Computed values

MnPd [Pm-3m]
functional: rev-vdW-DF2
volume: 14 Å³ per atom
measured: volume = 15.63 Å³/atom (diffraction)

BaLa2In2Se7 [Pbam]
functional: B3LYP
lattice constant a: 12.519 Å
lattice constant b: 13.347 Å
lattice constant c: 4.261 Å